DFT results

crystal & symmetry & system & experimental value & theory & remark & result \\
\hline
BaPbZr2O6 & Cm & - & - & DFT-r2SCAN & - & formation enthalpy -3.15 eV atom⁻¹ \\
Ga5PAs4 & I-4 & -0.75% biaxial strain in the (001) plane & GaP0.2As0.8 (alloy, F-43m): band gap 1.67 eV (polycrystal, 1e+17 carriers per cm³, 300 K, direct, electroreflectance) & mBJ & - & computed band-gap energy 1.53 eV \\
FeB-type titanium monosilicide & Pnma & -0.75% uniaxial strain along [001] & - & AM05 & - & volume per atom 14.5 A^3/atom \\
LaYSc2O6 & R32 & - & - & DFT-PBE & doubtful: it includes the strain energy of another functional's geometry & formation enthalpy -3.46 eV atom⁻¹ \\
PtFe & P4/mmm & - & PtFe (CuAuI type, P4/mmm): ordered moment 2.8 μB (for Fe, 300 K, atomically ordered) & DFT-PBEsol & - & DOS within ~0.2 eV of EF 1.059 states/eV per atom; spin polarization near EF -2.22 %; highest spin magnetic moment among all atomic sites 2.659 μ_B \\
face-centered cubic tin & - & - & Sn (I41/amd): shear modulus 20 GPa, Young's modulus 55 GPa (polycrystal, rolled) & rev-vdW-DF2 & - & DOS within ~0.2 eV of EF 0.551 states/eV per atom; Fermi velocity averaged over the Fermi surface 14.22 10⁵ m/s; Hill-averaged shear modulus GH 5.38 GPa; Hill-averaged Young's modulus 15.50 GPa; C11 44.29 GPa; C12 42.67 GPa \\
MnCoPd3Cu3 & P-4m2 & - & - & DFT-r2SCAN & - & magnetic moment 0.87 μ_B/atom \\
PtNiGeSi & Pmc2_1 & - & - & DFT-PBEsol & - & maximum distance from Pt to its first-shell neighbors 2.855 Å \\
Al2AsP & P-4m2 & +3% uniaxial strain along [001] & - & DFT-PBE & - & computed direct gap Eg,dir 1.509 eV \\
ordered SrHf0.5Ti0.5O3 & P4/mmm & - & - & DFT (LDA) & - & formation enthalpy -3.75 eV atom⁻¹ \\
Ge2Si3O10 & C2 & - & - & rigid-ion Morse (force field) & - & bulk modulus 64 GPa \\
Cu3AsS4 & Pmn21 & - & band gap 1.24 eV & DFT (LDA) & - & computed band-gap energy 0.00 eV \\
BNbC2 & P3m1 & - & - & DFT-PBEsol & - & DOS within ~0.2 eV of EF 0.445 states/eV per atom \\
scandium niobate (ScNbO4) & P2_1 & on the lattice of AlNbO4 & unstrained ScNbO4 (monoclinic wolframite-type, P2/c): band gap 4.8 eV (powder, UV-vis diffuse reflectance) & DFT-r2SCAN & - & computed direct gap Eg,dir 3.624 eV \\
K2NaAlF6 & Fm-3m & +2% biaxial strain in the (111) plane & unstrained K2NaAlF6 (elpasolite, Fm-3m): refractive index 1.376 (at 589 nm) & DFT-PBEsol & - & lowest zone-center optical phonon frequency (negative if imaginary) 18.59 1/cm; direction-averaged optical dielectric constant 2.007; direction-averaged n(0) 1.417; optical anisotropy Δn (ne − no) 0.000 \\
SrCaVO4 & I4mm & +2.25% shear strain between [001] and [110] & - & MACE-MPA-0 (machine-learned potential) & - & energy relative to the unstrained structure 1.241 meV atom⁻¹; tangential stress 1.353 GPa \\
ordered CdSnS0.5Se1.5 & R3m & - & - & PET-MAD-S 1.6 (machine-learned potential) & - & volume per atom 24.4 A^3/atom \\
ordered In0.75Ga0.25Sb0.25As0.75 & Pmm2 & +2% biaxial strain in the (001) plane & - & TPSS & - & volume per atom 29.9 A^3/atom \\
HfNi3 & P6_3/mmc & - & - & DFT-r2SCAN & - & ρ_calc 11.71 g/cc; mean NN distance 2.534 Å; lattice constant a 5.233 Å; cell parameter along the c axis 8.483 Å; avg. NN distance at the Ni site (12 neighbors) 2.606 Å \\
ordered IrGe0.125Si0.875 & R3 & - & - & rSCAN & doubtful: it includes the strain energy of another functional's geometry & formation enthalpy -0.53 eV atom⁻¹ \\
Ge3Si11 & Imm2 & - & - & GFN1-xTB (tight binding) & - & hole eff. mass (directional harmonic avg.) 0.273 mₑ \\
Y3TiO6 & P-62m & +2.25% biaxial strain in the (0001) plane, other dimensions held & - & DFT (LDA) & - & DOS within ~0.2 eV of EF 0.470 states/eV per atom; spin polarization near EF 65.62 %; highest spin magnetic moment among all atomic sites 0.641 μ_B \\
HfSnS2Se2 & - & freestanding sheet, +2% uniaxial strain in its plane, at right angles to a shortest lattice vector & - & DFT-PBE & doubtful & vacuum work function 6.15 eV \\
InGaNSb & R3m & - & - & DFT-PBE & - & volume per atom 22.4 A^3/atom \\